Calculated properties

A two-dimensional crystal of niobium diselenide (+1% in-plane uniaxial strain perpendicular to the shortest lattice vector) was studied in DFT (PBEsol), where its near-Fermi-level density of states (DOS, window half-width ≈ 0.2 eV) equals 0.905 states/eV per atom.
CdI2-type germanium diselenide (constrained to the SnSe<sub>2</sub> lattice) was studied in rVV10 (remark: doubtful), where its near-Fermi-level density of states (DOS, window half-width ≈ 0.2 eV) equals 0.422 states/eV per atom.
MoZrN<sub>2</sub> (P-6m2) was studied in DFT-LDA, where its near-Fermi-level density of states (DOS, window half-width ≈ 0.2 eV) equals 0.518 states/eV per atom and its mean Fermi velocity ⟨v<sub>F</sub>⟩ equals 2.721 10⁵ m/s.
Within DFT-LDA, AlCu<sub>2</sub>Ag<sub>2</sub> (R3m) (+3.6% [0001] uniaxial strain) (remark: doubtful: the k-mesh, or the interpolation on it, may be too coarse) is found to have a near-Fermi-level density of states (DOS, window half-width ≈ 0.2 eV) of 0.298 states/eV per atom.
Within optB88-vdW, NbWS2Se2 (P-6m2) (+2% biaxial strain in the (0001) plane) is found to have a near-Fermi-level density of states (DOS, window half-width ≈ 0.2 eV) of 0.546 states/eV per atom, a ΔE vs. the undeformed cell of 11.57 meV/atom and an average in-plane stress (tensile positive) of 4.245 GPa.
NiRu<sub>2</sub>Si<sub>6</sub> (Immm) (constrained to the Co<sub>2</sub>NiSi<sub>6</sub> lattice) was studied in r2SCAN meta-GGA, where its near-Fermi-level density of states (DOS, window half-width ≈ 0.2 eV) equals 0.264 states/eV per atom.
Within DFT (PBEsol), ZrNiCu (P-62m) is found to have a near-Fermi-level density of states (DOS, window half-width ≈ 0.2 eV) of 0.723 states/eV per atom.
Within DFT (PBE), Al<sub>4</sub>HfBa (F-43m) ((111) in-plane biaxial strain of +1%) is found to have a near-Fermi-level density of states (DOS, window half-width ≈ 0.2 eV) of 0.728 states/eV per atom, a ΔE vs. the undeformed cell of 1.404 meV/atom and an average in-plane stress (tensile positive) of 1.049 GPa.
La2BiScO6 (P4/mmm) was studied in DFT (PBEsol) (remark: doubtful), where its near-Fermi-level density of states (DOS, window half-width ≈ 0.2 eV) equals 0.554 states/eV per atom.
MnSnNP (P3m1) was studied in RPBE, where its near-Fermi-level density of states (DOS, window half-width ≈ 0.2 eV) equals 0.504 states/eV per atom, its mean Fermi velocity ⟨v<sub>F</sub>⟩ equals 3.118 10⁵ m/s, its spin polarization near E<sub>F</sub> equals -23.87 % and its maximum local spin moment equals 2.303 Bohr magnetons.
Within DFT (PBE), In<sub>2</sub>NAs (R3m) is found to have a near-Fermi-level density of states (DOS, window half-width ≈ 0.2 eV) of 0.195 states/eV per atom, a mean Fermi velocity ⟨v<sub>F</sub>⟩ of 3.627 10⁵ m/s, a direction-averaged Drude plasma frequency of 1.998 eV, a basal-plane Drude plasma energy ħω_p of 2.239 eV, a ρ<sub>0λ</sub> averaged over transport directions of 55.69 10⁻¹⁶ Ω m² and a resistivity–mean free path product in the basal plane of 44.03 10⁻¹⁶ Ω m².
Within DFT-LDA, ScAs (Fm-3m) (on the lattice of ScSb) is found to have a near-Fermi-level density of states (DOS, window half-width ≈ 0.2 eV) of 0.140 states/eV per atom, a Hill-averaged shear modulus G<sub>H</sub> of 35.14 GPa, a Hill-averaged Young's modulus of 80.32 GPa, a c<sub>11</sub> of 75.14 GPa, a c<sub>12</sub> of 18.67 GPa and a c<sub>44</sub> of 40.67 GPa.
Within DFT (PBEsol), NiAs-type niobium monosulfide is found to have a near-Fermi-level density of states (DOS, window half-width ≈ 0.2 eV) of 0.652 states/eV per atom and a mean Fermi velocity ⟨v<sub>F</sub>⟩ of 5.221 10⁵ m/s.
Within r2SCAN meta-GGA, Mo<sub>4</sub>TaTi (Amm2) (+1.6% [001] uniaxial strain) is found to have a near-Fermi-level density of states (DOS, window half-width ≈ 0.2 eV) of 0.635 states/eV per atom.
Sb (Im-3m) was studied in r2SCAN+D3(BJ), where its near-Fermi-level density of states (DOS, window half-width ≈ 0.2 eV) equals 0.576 states/eV per atom and its mean Fermi velocity ⟨v<sub>F</sub>⟩ equals 15.10 10⁵ m/s.
Within DFT (PBE), PtAgCu2 (P2/m) (+2% biaxial strain in the (001) plane) is found to have a near-Fermi-level density of states (DOS, window half-width ≈ 0.2 eV) of 0.326 states/eV per atom and a mean Fermi velocity ⟨v<sub>F</sub>⟩ of 7.654 10⁵ m/s.
W<sub>2</sub>TaMo (P4/mmm) was studied in DFT (PBEsol), where its near-Fermi-level density of states (DOS, window half-width ≈ 0.2 eV) equals 0.378 states/eV per atom, its mean Fermi velocity ⟨v<sub>F</sub>⟩ equals 7.875 10⁵ m/s, its Hill-averaged shear modulus G<sub>H</sub> equals 127.3 GPa, its Hill-averaged Young's modulus equals 332.5 GPa, its c<sub>11</sub> equals 449.4 GPa and its c<sub>12</sub> equals 223.2 GPa.
D023 hafnium trialuminide (-2% [001] uniaxial strain) was studied in DFT-LDA, where its near-Fermi-level density of states (DOS, window half-width ≈ 0.2 eV) equals 0.292 states/eV per atom.
silicon carbide (I-4m2) (+2% equibiaxial strain in (001), other strain components zero) was studied in DFT (PBEsol), where its near-Fermi-level density of states (DOS, window half-width ≈ 0.2 eV) equals 0.243 states/eV per atom and its average in-plane stress (tensile positive) equals 6.808 GPa.
In experiments on Fe (Im-3m), the shear modulus is 82 GPa (polycrystal, electrolytic). In experiments on Fe (ferrite, Im-3m), the Young's modulus is 206 GPa. Within DFT (PBEsol), Fe (Fm-3m) (remark: doubtful) is found to have a near-Fermi-level density of states (DOS, window half-width ≈ 0.2 eV) of 1.628 states/eV per atom, a mean Fermi velocity ⟨v<sub>F</sub>⟩ of 3.748 10⁵ m/s, a Hill-averaged shear modulus G<sub>H</sub> of 191.4 GPa, a Hill-averaged Young's modulus of 478.5 GPa, a c<sub>11</sub> of 472.0 GPa and a c<sub>12</sub> of 242.8 GPa.
Within rSCAN, WNi (P4/mmm) (-0.8% biaxial strain in the (001) plane) is found to have a near-Fermi-level density of states (DOS, window half-width ≈ 0.2 eV) of 0.881 states/eV per atom, a mean Fermi velocity ⟨v<sub>F</sub>⟩ of 4.418 10⁵ m/s, a ΔE vs. the undeformed cell of 1.959 meV/atom and an average in-plane stress (tensile positive) of -2.524 GPa.
As measured, FePd (P4/mmm) has an ordered moment of 3.01 μB (powder, for Fe, neutron diffraction at room temperature). Within BLYP, FePd (P-6m2) is found to have a near-Fermi-level density of states (DOS, window half-width ≈ 0.2 eV) of 1.048 states/eV per atom, a mean Fermi velocity ⟨v<sub>F</sub>⟩ of 3.167 10⁵ m/s, a spin polarization near E<sub>F</sub> of -73.45 %, a maximum local spin moment of 2.911 Bohr magnetons, a direction-averaged Drude plasma frequency of 5.830 eV and a basal-plane Drude plasma energy ħω_p of 6.147 eV.
Within DFT-LDA, gallium nitride (P-6m2) is found to have a near-Fermi-level density of states (DOS, window half-width ≈ 0.2 eV) of 0.282 states/eV per atom and a mean Fermi velocity ⟨v<sub>F</sub>⟩ of 4.977 10⁵ m/s.
MnFeO3 (R3c) was studied in WC (remark: not the ground state; doubtful), where its near-Fermi-level density of states (DOS, window half-width ≈ 0.2 eV) equals 1.172 states/eV per atom and its spin polarization near E<sub>F</sub> equals -1.03 %.
Within PBE+SOC, CaCdSn2 (P4/mmm) (+1.2% biaxial strain in the (001) plane) is found to have a near-Fermi-level density of states (DOS, window half-width ≈ 0.2 eV) of 0.415 states/eV per atom.
Within r2SCAN meta-GGA, VTaSe<sub>5</sub> (I4mm) (P = 6 GPa) is found to have a near-Fermi-level density of states (DOS, window half-width ≈ 0.2 eV) of 0.539 states/eV per atom.
NbSnSr<sub>2</sub>O<sub>6</sub> (P4/mmm) was studied in DFT-LDA, where its near-Fermi-level density of states (DOS, window half-width ≈ 0.2 eV) equals 0.345 states/eV per atom.
wilkmanite (Ni3Se4) (C2/m) (+1.5% biaxial strain in the (010) plane) was studied in DFT (PBE), where its near-Fermi-level density of states (DOS, window half-width ≈ 0.2 eV) equals 0.606 states/eV per atom, its ΔE vs. the undeformed cell equals 2.823 meV/atom and its average in-plane stress (tensile positive) equals 1.829 GPa.
Within r2SCAN meta-GGA, CuAl3 (C2/m) (+2.4% uniaxial strain along [100]) is found to have a near-Fermi-level density of states (DOS, window half-width ≈ 0.2 eV) of 0.338 states/eV per atom.
Within DFT (PBE), CuPS<sub>2</sub> (Amm2) is found to have a near-Fermi-level density of states (DOS, window half-width ≈ 0.2 eV) of 0.314 states/eV per atom and a mean Fermi velocity ⟨v<sub>F</sub>⟩ of 5.194 10⁵ m/s.
Within DFT (PBEsol), Cu<sub>5</sub>IrWTi<sub>3</sub> (Amm2) (P = 6 GPa) is found to have a near-Fermi-level density of states (DOS, window half-width ≈ 0.2 eV) of 0.665 states/eV per atom.
Within DFT (PBEsol), TaHf (P4/mmm) is found to have a near-Fermi-level density of states (DOS, window half-width ≈ 0.2 eV) of 1.405 states/eV per atom.